Simulation summary

| compound | space group | system | functional | remark | result | expt. |
|---|---|---|---|---|---|---|
| baddeleyite-type TaNO | - | -3.6% uniaxial deformation along [001] | r²SCAN | doubtful | hole mass (harmonic mean over directions) 1.266 m_e | - |
| Rh$_2$O$_3$ (rhodium sesquioxide) | R$\bar{3}$c | ε$_{biax}$ = +1.5% in the (10$\bar{1}$0) plane, all other strains zero | PBE | - | hole mass (harmonic mean over directions) 2.302 m_e; energy relative to the unstrained cell 6.872 meV/atom; mean in-plane stress, positive in tension 6.816 GPa | - |
| tetragonal tungstic oxide | P4/nmm | - | PBEsol | doubtful | hole mass (harmonic mean over directions) 1.652 m_e | - |
| InGaAl2O6 | R3 | +1.6% biaxial strain in the (0001) plane | r²SCAN | doubtful | hole mass (harmonic mean over directions) 3.211 m_e | - |
| ordered Sr0.5Ba0.5HfO3 | Fm-3m | - | PBEsol | doubtful | hole mass (harmonic mean over directions) 1.205 m_e | - |
| y-YDS | - | - | PBEsol | - | hole mass (harmonic mean over directions) 4.051 m_e | - |
| Pb$_2$HfTiO$_6$ | R3m | ε$_{biax}$ = +1.5% in the (11$\bar{2}$0) plane, all other strains zero | GLLB-SC | - | hole mass (harmonic mean over directions) 0.770 m_e | - |
| La2ScAlS6 | P4/mmm | - | PBEsol | - | hole mass (harmonic mean over directions) 0.472 m_e | - |
| ordered Al$_{1.5}$Ga$_{0.5}$Se$_3$ | R3 | - | LDA | - | hole mass (harmonic mean over directions) 0.470 m_e | - |
| PbGeP2 | P3m1 | - | r²SCAN | doubtful | hole mass (harmonic mean over directions) 0.424 m_e | - |
| ordered AlSe$_{0.5}$S$_{0.5}$ | - | sheet, under an in-plane biaxial strain of -1% | PBE | - | hole mass (harmonic mean over directions) 2.568 m_e; energy relative to the unstrained cell 1.911 meV/atom; mean in-plane stress, positive in tension -1.017 N/m | - |
| PbGe$_3$S$_2$Se$_2$ | Imm2 | - | optB88-vdW | - | hole mass (harmonic mean over directions) 0.246 m_e | - |
| ordered Sn$_{0.2}$Si$_{0.8}$C | Imm2 | - | PBEsol | - | hole mass (harmonic mean over directions) 0.586 m_e; shear modulus (Hill average) 158.4 GPa; Young's modulus (Hill average) 376.3 GPa; Poisson's ratio (Hill average) 0.188; Vickers hardness (empirical estimate) 23.93 GPa | - |
| MgScGaO$_4$ | R3m | ε$_{biax}$ = +3% in the (0001) plane, all other strains zero | r²SCAN | - | hole mass (harmonic mean over directions) 1.478 m_e; energy relative to the unstrained cell 23.20 meV/atom; mean in-plane stress, positive in tension 10.64 GPa | - |
| MgSc$_2$GeO$_6$ | P2$_1$/c | under 15 GPa | r²SCAN | - | hole mass (harmonic mean over directions) 1.226 m_e | - |
| ordered MgS$_{0.5}$Se$_{0.5}$ | P3m1 | under 2 GPa | BLYP | - | hole mass (harmonic mean over directions) 0.677 m_e | - |
| m-zirconium oxide | - | - | PBEsol | doubtful | hole mass (harmonic mean over directions) 2.705 m_e | - |
| 4H-SiC | P63mc | - | PBEsol | - | hole mass (harmonic mean over directions) 0.621 m_e | hole mass = 1 m_e (4H, 300 K) |
| CdZnSc$_4$O$_8$ | F$\bar{4}$3m | - | PBE | doubtful | hole mass (harmonic mean over directions) 0.938 m_e | - |
| InGa3Te2Se2 | P3m1 | - | vdW-DF | - | hole mass (harmonic mean over directions) 0.140 m_e | - |
| B$_2$CS | P3m1 | - | LAK | - | hole mass (harmonic mean over directions) 0.514 m_e | - |
| NaLiTaNbO$_6$ | R3 | biaxial ε$_∥$ = +0.75%, (0001) plane | PBE | - | hole mass (harmonic mean over directions) 2.543 m_e | - |
| K$_2$TaSbO$_6$ | P4/mmm | +3% axial strain along [110] at fixed cross-section | r²SCAN | doubtful | hole mass (harmonic mean over directions) 1.242 m_e | - |
| CdCl2-type NiCl2 | R-3m | -3% biaxial strain in the (0001) plane, other dimensions held | LDA | - | hole mass (harmonic mean over directions) 1.125 m_e; largest spin moment on one atom 1.402 μB | unstrained NiCl2 (R-3m): ordered moment = 2.11 μB (for Ni) |
| CsCl-type RbI | Pm-3m | - | PBE | - | hole mass (harmonic mean over directions) 0.920 m_e | - |
| ZrSiC$_2$ | P6$_3$mc | ε$_{biax}$ = +1.5% in the (0001) plane, all other strains zero | LDA | - | hole mass (harmonic mean over directions) 0.845 m_e | - |
| Ga$_6$Al$_2$TeSe$_7$ | P3m1 | biaxial ε$_∥$ = -1%, (10$\bar{1}$0) plane | LDA | - | hole mass (harmonic mean over directions) 0.261 m_e | - |
| CdZnS2 | P-4m2 | - | PBE | - | hole mass (harmonic mean over directions) 0.318 m_e | - |
| In$_2$Ga$_3$AlN$_6$ | Cm | biaxial ε$_∥$ = -3%, (001) plane | LDA | - | hole mass (harmonic mean over directions) 0.372 m_e | - |
| TiSiO$_4$ (titanium orthosilicate) | Cmmm | - | AM05 | - | hole mass (harmonic mean over directions) 1.844 m_e | - |
| Sc$_2$SeTe$_2$ | - | sheet | PBEsol | - | hole mass (harmonic mean over directions) 0.172 m_e | - |
| InGa$_2$Al$_3$N$_6$ | Cm | - | PBE | doubtful | hole mass (harmonic mean over directions) 0.692 m_e | - |